Simulation summary

Rb2GeAs2 (Ibam); HSE; calculated band gap: 1.55 eV
tetragonal AuPd (#141); GGA-PBEsol; resistivity times mean free path, ρλ (along c): 16.47 10⁻¹⁶ Ω m²
orthorhombic Sc2Zn4AlGa3 (#21), at the lattice parameters of Y2Zn4AlGa3; PET-OMat-S (machine-learned potential); lowest optical phonon at the zone centre (negative if imaginary): 21.16 cm⁻¹
infinite-layer SrCuO2 (P4/mmm), +0.8% biaxial strain in the (001) plane; HSE (remark: without LO-TO splitting); top optical phonon: 483 cm-1; vs observed: unstrained SrCuO2 (Cmcm): highest zone-centre phonon 580 cm⁻¹ (single crystal, polarized far-infrared reflectivity fit)
trigonal InGa3As3Sb (#156); LDA; lowest optical phonon at the zone centre (negative if imaginary): 38.37 cm⁻¹
orthorhombic Ca2SnSe2S2 (#55); GGA-PBEsol (remark: doubtful: the gap is so narrow that the bands may be inverted); mean electron mass: 0.29 m_e
Pt5Au4 (I4/mmm); WC; density of states within about 0.4 eV of the Fermi level: 0.942 states/eV per atom
orthorhombic NbIrZn (#63); HSE; calculated band gap: 0.00 eV
orthorhombic Nb2ZnGa5 (#65), at the lattice parameters of Hf2ZnGa5; HISS+SOC; density of states within about 0.2 eV of the Fermi level: 0.239 states/eV per atom
Li3H3As2 (Pm); HSE; calculated band gap: 2.56 eV
tetragonal Cs2TaOBrCl4 (#107); r²SCAN (remark: without LO-TO splitting); top optical phonon: 930 cm-1
cubic Mg3HgS4 (#215), [001] axis strained by -2.25%, remaining dimensions unchanged; GLLB-SC; calculated band gap: 3.56 eV
orthorhombic TiNbGe (#59), at the lattice parameters of TiMoGe; BEEF-vdW; calculated band gap: 0.00 eV
rhombohedral MgAl2B2O7 (#155); SCAN; mean electron mass: 0.51 m_e
orthorhombic YAg2GaSi (#63); BEEF-vdW; energy of formation: -0.32 eV/atom
PbHg2ZnTe4 (P3m1); r²SCAN; calculated smallest direct gap: 0.422 eV
tetragonal MgZrCu (#129); GGA-PBEsol; energy of formation: -0.10 eV/atom
TaZrC2 (R3m); HSE; calculated band gap: 0.00 eV
rhombohedral LaAgNiZn (#160); vdW-DF; volume: 21.6 Å³/atom
MgAl2SiO6 (R-3); GGA-PBEsol; static permittivity: 9.9
BaCa (R-3m); LDA; density of states within about 0.2 eV of the Fermi level: 1.475 states/eV per atom; mean Fermi velocity: 2.887 10⁵ m/s
trigonal ScAlN2 (#156), biaxially strained by -2.4% in the (0001) plane; GGA-PBEsol; energy relative to the unstrained cell: 11.33 meV/atom; mean in-plane stress, positive in tension: -6.411 GPa
rhombohedral Ca2PdZn3 (#166); r²SCAN; phonon-limited resistivity at 300 K: 16.3 μΩ cm
rhombohedral Ag2In (#160); r²SCAN+D3(BJ)-ATM; resistivity times mean free path, ρλ (along c): 10.25 10⁻¹⁶ Ω m²